Simulation summary

Nb$_{5}$Pb (space group Cmmm) / PBEsol (remark: without LO-TO splitting) / maximum zone-center phonon frequency (no LO-TO splitting) 236 1/cm
Pt4AgTiCu4 (space group Pmmm) / r2SCAN (remark: without LO-TO splitting) / maximum zone-center phonon frequency (no LO-TO splitting) 264 1/cm
FrOsF$_{6}$ (space group R$\bar{3}$m), biaxial ε$_{∥}$ = +2%, (10$\bar{1}$0) plane / PBEsol (remark: without LO-TO splitting) / maximum zone-center phonon frequency (no LO-TO splitting) 662 1/cm
Hf2VMo2 (space group R-3m), +3.6% uniaxial strain along [11-20], other dimensions held / PBEsol (remark: without LO-TO splitting) / maximum zone-center phonon frequency (no LO-TO splitting) 207 1/cm
ZrTaTi2Si4 (space group Pm) / PET-OMAD-S (machine-learned potential) (remark: without LO-TO splitting) / maximum zone-center phonon frequency (no LO-TO splitting) 440 1/cm
ZrTiGe$_{2}$O$_{8}$ (space group Immm), under an applied pressure of 2.5 GPa / PET-OMat-S (machine-learned potential) (remark: without LO-TO splitting) / maximum zone-center phonon frequency (no LO-TO splitting) 794 1/cm
Ti$_{2}$Pt$_{2}$Au$_{2}$InAl (space group P$\bar{4}$m2), in the unit cell of Ti$_{2}$Pt$_{2}$Cu$_{2}$InAl / r2SCAN (remark: without LO-TO splitting) / maximum zone-center phonon frequency (no LO-TO splitting) 328 1/cm
CuHg$_{2}$GaTe$_{3}$S (space group Cm), +3.6% (001) biaxial strain, out-of-plane dimension fixed / PBEsol (remark: without LO-TO splitting) / maximum zone-center phonon frequency (no LO-TO splitting) 255 1/cm
BaBi$_{2}$O$_{4}$ (space group C2/m), biaxial ε$_{∥}$ = -1.2%, (100) plane / HSE06+D3(BJ) (remark: without LO-TO splitting) / maximum zone-center phonon frequency (no LO-TO splitting) 681 1/cm
CsBaCl$_{3}$ (space group P4/mbm) / r2SCAN (remark: without LO-TO splitting) / maximum zone-center phonon frequency (no LO-TO splitting) 219 1/cm
indium(III) phosphide (space group P4$_{2}$/mnm) / PBEsol (remark: without LO-TO splitting) / maximum zone-center phonon frequency (no LO-TO splitting) 341 1/cm [experiment: InP (zinc blende (B3), F-43m): highest zone-centre phonon = 306.9 cm⁻¹ (confocal micro-Raman)]
YHBr$_{2}$ (space group P6$_{3}$/mmc), biaxial ε$_{∥}$ = +2.4%, (0001) plane / LDA (remark: without LO-TO splitting) / maximum zone-center phonon frequency (no LO-TO splitting) 1089 1/cm